Calculated properties

According to HSE06+D3, AgC2N3 (Cmcm) has a V/N of 15.4 Å³ per atom. Experimentally, AgC2N3 (Pnma) has a volume of 14.53 Å³/atom (diffraction).
According to r²SCAN+rVV10, iron monoboride (Cmcm, No. 63) ((001)-plane biaxial strain: -1.2%) has a V/N of 7.9 Å³ per atom. When unstrained FeB (Pnma) is measured, the volume is 8.23 Å³/atom (300 K, diffraction).
At the vdW-DF3-opt1 level, La2AuSb (P4/mmm, No. 123) shows a V/N of 27.9 Å³ per atom.
According to PET-OMAD-S (machine-learned potential), GaAsO4 (I-4) has a V/N of 16.4 Å³ per atom. When GaAsO4 (P3121) is measured, the volume is 13.61 Å³/atom (173 K, diffraction).
At the HSE06+D3 level, Mg2Al2Te4Se (P-3m1, No. 164) (+0.5% strain applied along the [1-100] axis) (remark: doubtful: the cell may not be fully relaxed) shows a V/N of 28.4 Å³ per atom.
According to PET-OMAD-S (machine-learned potential), fergusonite lanthanum orthoniobate ((010)-plane biaxial strain: +2%) has a V/N of 14.2 Å³ per atom. Experiment gives unstrained LaNbO4 (C2/c) a volume of 13.95 Å³/atom (diffraction).
According to revTPSS, MgScZr (P3m1) has a V/N of 23.2 Å³ per atom.
According to DFT (PBEsol), ordered Li3Sb0.5As0.5 (P4/nmm, No. 129) (2:2 superlattice) has a V/N of 15.6 Å³ per atom.
At the OFR2 level, ordered Sr0.25Ca0.75Se2 (P2, No. 3) shows a V/N of 25.8 Å³ per atom.
At the DFT (PBEsol) level, LiK2BiCl6 (R3, No. 146) shows a V/N of 27.2 Å³ per atom.
At the r2SCAN meta-GGA level, Zr2As (P-62m, No. 189) shows a V/N of 19.9 Å³ per atom.
According to DFT-LDA, Ir2SOCl2 (Pm, No. 6) has a V/N of 16.5 Å³ per atom.